PtPdAu6 (P4/mmm) by GGA-PBE -> lattice constant a 4.113 Å, lattice constant c 8.162 Å, density 17.84 g/cm³, mean distance to the nearest neighbour 2.895 Å, shortest distance from Pt to its first shell of neighbours 2.900 Å, longest distance from Pt to its first shell of neighbours 2.908 Å
CrBr₂ (#12), at a pressure of 6 GPa by rVV10 (remark: not the ground state) -> lattice constant a 6.639 Å, lattice constant b 3.598 Å, lattice constant c 5.718 Å, density 5.160 g/cm³, mean distance to the nearest neighbour 2.534 Å, shortest distance from Br to its first shell of neighbours 2.534 Å [experiment: CrBr2 (monoclinic ribbon-chain layered, distorted CdI2-type, C2/m): a = 7.099 Å (single crystal, 100 K, single-crystal XRD, on the paper's own axes); CrBr2 (monoclinic, C2/m) at ambient pressure: density = 4.36 g/cm³]
In₃GaAl₂Sb₆ (#8), under uniaxial strain of +2.4% in the [100] direction by GGA-PBEsol -> lattice constant a 15.22 Å, lattice constant b 4.473 Å, lattice constant c 12.60 Å, density 5.152 g/cm³, mean distance to the nearest neighbour 2.718 Å, shortest distance from In to its first shell of neighbours 2.787 Å
Li₂Ba₂Cd₃Sn₃ (#8) by GGA-PBEsol (remark: doubtful: the k-mesh, or the interpolation on it, may be too coarse) -> lattice constant a 12.83 Å, lattice constant b 4.762 Å, lattice constant c 9.468 Å, density 6.076 g/cm³, mean distance to the nearest neighbour 2.906 Å, β of the conventional cell 112.0 °
LaB6 (Pm-3m) by GGA-PBE -> lattice constant a 4.154 Å, density 4.721 g/cm³, mean distance to the nearest neighbour 1.859 Å [experiment: a = 4.154 Å (cubic hexaboride, 200 K, neutron powder diffraction), density = 4.7 g/cm³]
ordered GaP₀.₂₅As₀.₅Sb₀.₂₅ (#121) by GGA-PBEsol -> lattice constant a 5.724 Å, lattice constant c 11.39 Å, density 5.174 g/cm³, mean distance to the nearest neighbour 2.422 Å
GdYBr₆, 2D sheet by GGA-PBE -> lattice constant a 7.307 Å, mean distance to the nearest neighbour 2.819 Å, height between the outermost atoms 3.245 Å
ordered Ge₀.₅Si₀.₅O₂ (#173), at a pressure of 6 GPa by GGA-PBE -> lattice constant a 4.865 Å, lattice constant c 8.866 Å, density 3.011 g/cm³, mean distance to the nearest neighbour 1.632 Å, shortest distance from O to its first shell of neighbours 1.596 Å, longest distance from O to its first shell of neighbours 1.742 Å
Ge3SiO8 (C2/m) by r²SCAN -> lattice constant a 8.695 Å, lattice constant b 5.656 Å, lattice constant c 4.363 Å, density 5.788 g/cm³, mean distance to the nearest neighbour 1.823 Å, β of the conventional cell 90.18 °
B₈N₇P (#8), under uniaxial strain of -1.6% in the [100] direction by GGA-PBE -> lattice constant a 8.668 Å, lattice constant b 2.648 Å, lattice constant c 9.248 Å, density 3.422 g/cm³, mean distance to the nearest neighbour 1.582 Å, shortest distance from B to its first shell of neighbours 1.538 Å
SrAg₄PbO₄ (#5) by GGA-PBE -> lattice constant a 8.927 Å, lattice constant b 8.989 Å, lattice constant c 6.412 Å, density 6.870 g/cm³, mean distance to the nearest neighbour 2.139 Å, β of the conventional cell 132.1 °
ordered Ta₀.₇₅Nb₀.₂₅C (#65), under uniaxial strain of -3% in the [010] direction by GGA-PBE -> lattice constant a 6.362 Å, lattice constant b 8.680 Å, lattice constant c 3.186 Å, density 12.91 g/cm³, mean distance to the nearest neighbour 2.168 Å, shortest distance from C to its first shell of neighbours 2.164 Å
Ca₄Co₄GeSi₂ (#63) by GGA-PBE -> lattice constant a 4.040 Å, lattice constant b 10.66 Å, lattice constant c 19.57 Å
Nb3TaO8 (C222), at 16 GPa by r²SCAN -> lattice constant a 5.596 Å, lattice constant b 8.440 Å, lattice constant c 5.605 Å, density 7.372 g/cm³, mean distance to the nearest neighbour 1.966 Å, shortest distance from O to its first shell of neighbours 1.936 Å
PdCo (R-3m), -2.25% biaxial strain in the (0001) plane by GGA-PBEsol (remark: not the ground state) -> lattice constant a 2.585 Å, lattice constant c 12.84 Å, density 11.08 g/cm³, mean distance to the nearest neighbour 2.585 Å, shortest distance from Co to its first shell of neighbours 2.585 Å, longest distance from Co to its first shell of neighbours 2.609 Å
In₅GaTe₄Se₂, 2D sheet by GGA-PBEsol -> lattice constant a 4.144 Å, lattice constant b 21.42 Å, mean distance to the nearest neighbour 2.676 Å, height between the outermost atoms 5.694 Å, shortest distance from Se to its first shell of neighbours 2.474 Å, longest distance from Se to its first shell of neighbours 2.670 Å
HfSi₂N₄ (#11) by GGA-PBEsol -> lattice constant a 7.837 Å, lattice constant b 3.051 Å, lattice constant c 7.897 Å, density 5.642 g/cm³, mean distance to the nearest neighbour 1.780 Å, β of the conventional cell 115.0 °
MgHgZnS₃ (#156), -2.4% (0001) biaxial strain by GGA-PBEsol -> lattice constant a 3.875 Å, lattice constant c 10.01 Å, density 4.929 g/cm³, mean distance to the nearest neighbour 2.384 Å, shortest distance from Mg to its first shell of neighbours 2.410 Å, longest distance from Mg to its first shell of neighbours 2.427 Å
Mo3IrCuAl3 (P3m1), -1% biaxial strain in the (0001) plane by GGA-PBEsol -> lattice constant a 4.202 Å, lattice constant c 7.968 Å, density 8.512 g/cm³, mean distance to the nearest neighbour 2.551 Å, shortest distance from Al to its first shell of neighbours 2.501 Å, longest distance from Al to its first shell of neighbours 3.120 Å
CdAlGaS₄ (#3), under uniaxial strain of +1% in the [100] direction by GGA-PBE -> lattice constant a 5.691 Å, lattice constant b 10.26 Å, lattice constant c 5.631 Å, density 3.409 g/cm³, mean distance to the nearest neighbour 2.327 Å, shortest distance from Cd to its first shell of neighbours 2.571 Å
K₄ZnP₂ (#166), +1.5% (0001) biaxial strain by GGA-PBEsol -> lattice constant a 5.661 Å, lattice constant c 25.78 Å, density 1.975 g/cm³, mean distance to the nearest neighbour 2.816 Å, shortest distance from Zn to its first shell of neighbours 2.196 Å, longest distance from Zn to its first shell of neighbours 2.196 Å [experiment: unstrained K4ZnP2 (R-3m): a = 5.664 Å (single crystal, single-crystal X-ray diffraction)]
Fe₂Pt₃Ni₃ (#99), +1% (001) biaxial strain by GGA-PBEsol -> lattice constant a 3.785 Å, lattice constant c 7.067 Å, density 14.32 g/cm³, mean distance to the nearest neighbour 2.516 Å, shortest distance from Pt to its first shell of neighbours 2.544 Å, longest distance from Pt to its first shell of neighbours 2.749 Å
GaVS₄ (#65) by GGA-PBEsol -> lattice constant a 7.873 Å, lattice constant b 8.264 Å, density 3.730 g/cm³, mean distance to the nearest neighbour 2.327 Å, longest distance from Ga to its first shell of neighbours 2.555 Å
MoRuN₂ (#36), +1% (001) biaxial strain by GGA-PBE -> lattice constant a 5.746 Å, lattice constant b 9.853 Å, lattice constant c 5.740 Å, density 9.199 g/cm³, mean distance to the nearest neighbour 2.063 Å, shortest distance from Mo to its first shell of neighbours 2.062 Å